r²SCAN+U gives GaCoLuO4 [R3m, rhombohedral] a maximum local magnetic moment of 2.52 μB and a magnetic polarization J of 0.00 T.
r2SCAN gives Sr2FeO4 [I4/mmm] (remark: the magnetic order is undecided) a maximum local magnetic moment of 3.14 μB, a magnetic polarization J of 0.49 T, an abs(P(EF)) of 35 % and an energy of the lowest non-ferromagnetic order relative to the ferromagnetic state of 1 meV per magnetic atom. Experimentally, Sr2FeO4 (I4/mmm) has an ordered moment of 2.65 μB (for Fe, 1.8 K, neutron powder diffraction).
PBE predicts that Zn2Ti3 [I4/mmm, tetragonal] has a volume per atom of 16.0 Å3/atom.
r2SCAN predicts that BeBF5 [P2_12_12_1, orthorhombic] has a D_calc of 2.01 g/cm3, an energy relative to competing phases of 16 meV per atom and a cohesive energy of 5.25 eV per atom.
PBEsol predicts that Ru13Co5H2 [P3m1, trigonal] has a volume per atom of 11.5 Å3/atom.
r²SCAN+D4 predicts that δ-Sb2Te has a volume per atom of 32.0 Å3/atom.
r²SCAN, on the structure from HSE06, of the electrons alone, at long wavelengths predicts that Al2Sr3P4 [C2/c, monoclinic] has a refractive index n (r2SCAN) of 2.700 and a r²SCAN-calculated refractive index anisotropy Δn of 0.120.
r²SCAN+rVV10 predicts that kalicinite (potassium bicarbonate) has a D_calc of 2.28 g/cm3, an energy relative to competing phases of -61 meV per atom and a cohesive energy of 4.92 eV per atom. As measured, it has a density of 2.168 g/cm³ (kalicinite, specific gravity, average of three measurements).